[RS-DDH] Hf2ZrTiS4Se4 (P1): calculated E_gap = 0.78 eV
[r2SCAN+rVV10] lanthanum cadmium silicide La₂CdSi₂ (#71): calculated E_gap = 0.00 eV
[DSH] ZnWO4 (I41/a): calculated E_gap = 4.91 eV
[HSEsol+SOC] PdCoO₂ delafossite, (10-10) in-plane biaxial strain of -0.8%: calculated E_gap = 0.00 eV [experiment: unstrained PdCoO2 (delafossite, R-3m): band gap = 0 eV (metallic, no gap)]
[HSEsol] intermetallic AuAg (#12): calculated E_gap = 0.00 eV
[r2SCAN+SOC] intermetallic BaCdAu₂Zn (#22): calculated E_gap = 0.00 eV
[SOGGA11] MgMnC₂O₆ (#148): calculated E_gap = 2.62 eV
[mBJ] Li2SnGeS4 (Cm): calculated E_gap = 2.53 eV
[LAK] Al₆P₄AsSb (#156): calculated E_gap = 0.72 eV
[DFT (PBEsol)] intermetallic W₅NbRh₂ (#115): calculated E_gap = 0.00 eV
[HSE06+D3(BJ)] Sn2S2SeTe (P3m1), -0.5% uniaxial strain along [1-100]: calculated E_gap = 0.00 eV
[HSE12] ZnGa₄P₄S (#160), (11-20) in-plane biaxial strain of +1.5%: calculated E_gap = 2.41 eV
[GW (G0W0 from HSE06)] CoBr3 (C2/m): calculated E_gap = 3.56 eV
[evGW0@r2SCAN] CaZrO3 (Cmcm): calculated E_gap = 5.13 eV
[WC] NaInS2 (R-3m): calculated E_gap = 1.79 eV [experiment: band gap = 2.3 eV]
[DFT (PBEsol)] LaLuNb2O8 (Cm): calculated E_gap = 2.87 eV
[TASK] strontium calcium zinc chloride SrCaZn₂Cl₈ (#82), applied [001]–[110] shear of +3.6%: calculated E_gap = 6.43 eV
[WC] InGa₃P₃Sb (#6): calculated E_gap = 0.00 eV
[HSE06 hybrid DFT] sodium lithium tin oxide Na₂Li₂SnO₄ (#12): calculated E_gap = 3.85 eV
[DFT (PBEsol)] gallium niobium oxide GaNbO₄ (#216): calculated E_gap = 5.14 eV
[HSE06 hybrid DFT] CsRbTl₂Hg₂S₄ (#3), +1% equibiaxial strain in (001), other strain components zero: calculated E_gap = 2.28 eV
[DFT (PBEsol)] BaSr₄N₂Te₂ (#12): calculated E_gap = 0.75 eV
[HSE06 hybrid DFT] CsRb2AgF4 (Imm2): calculated E_gap = 3.99 eV
[DFT (PBEsol)] lonsdaleite Si: calculated E_gap = 0.30 eV [experiment: band gap = 1.2 eV (4-layer polytype, optical transmission)]
[HSE06 hybrid DFT] lithium strontium arsenide LiSrAs (#187): calculated E_gap = 1.22 eV
[HSE06 hybrid DFT] AlB₂N₃ (#119), at p = 1.5 GPa: calculated E_gap = 4.58 eV
[vdW-DF3-opt1] scandium indium nitride ScIn₂N₃ (#44): calculated E_gap = 1.05 eV
[r2SCANh] yttrium silver sulfide YAgS₂ (#156): calculated E_gap = 3.02 eV
[r2SCAN+SOC] Ta2PdSb3 (P-4m2): calculated E_gap = 0.00 eV
[MN12-SX] calcium lead fluoride CaPbF₆ (#148): calculated E_gap = 4.92 eV
[DFT (PBEsol)] lanthanum nitride LaN₂ (#139): calculated E_gap = 0.00 eV
[HSE06 hybrid DFT] Al₂NP (#156), +1% equibiaxial strain in (0001), other strain components zero: calculated E_gap = 0.72 eV